At the DFT-r2SCAN level, CaNiO2 (P4/mmm) (at p = 12 GPa) shows a ΔV/V of -7.530 %.
At the DFT-PBEsol level, hcp Cd (P63/mmc) (at p = 1.5 GPa) (remark: doubtful: the k-mesh, or the interpolation on it, may be too coarse) shows a volume per atom of 20 A^3/atom. As measured, Cd (P63/mmc) at ambient pressure has a volume of 21.59 Å³/atom (diffraction).
At the DFT-r2SCAN level, La2InTe (R-3m) shows a volume per atom of 35 A^3/atom.
At the r2SCAN+rVV10 level, Pb3SnSeSTe2 (Pm) (ordered Pm structure with 20% unlike-atom pairs) (remark: doubtful: it includes the strain energy of another functional's geometry) shows an enthalpy of formation of -0.5 eV/atom.